Calculated properties

Q: What does r2SCAN+rVV10 give for intermetallic Nb$_3$Co$_2$Cu (#164)?
A: The cell volume per atom is 14.1 Å³ per atom.

Q: What does SCAN give for the iron boride FeB (#187)?
A: The cell volume per atom is 8.0 Å³ per atom.
Experimentally, FeB (Pnma) has a volume of 8.23 Å³/atom (300 K, diffraction).

Task: estimate the HISS result for intermetallic HfAg$_2$Zn (#225).
Answer: cell volume per atom 17.5 Å³ per atom

Task: estimate the TM result for MoZnSb (I4mm).
Answer: cell volume per atom 16.7 Å³ per atom